Calculated properties

Crystal  Space group  System  Method  Computed band gap [eV]  measured
Al3 Ir1  P-3m1, #164  -  M06-SX  0.0  -
Sr3Ca3CoCu2Al3  Cm  at 2 GPa  SG4  0.0  -
L12 PtNi3  Pm-3m  -2% biaxial strain in the (110) plane  HSE06  0.0  -
FeGe2  I4/mcm  -  HSEsol  0.0  band gap = 0 eV (metallic, no gap)
zinc-blende GaN  F-43m  -  HSE06  3.0  band gap = 3.3 eV (cubic)
B2 Mn3 Pd1  Fmm2, #42  -  HSE06  0.0  -
Ca2 Cd1 H6  Fm-3m, #225  -  HSE06  1.3  -
Cd1 In1 S1 Sb1  R3m, #160  -  HSE06  0.3  -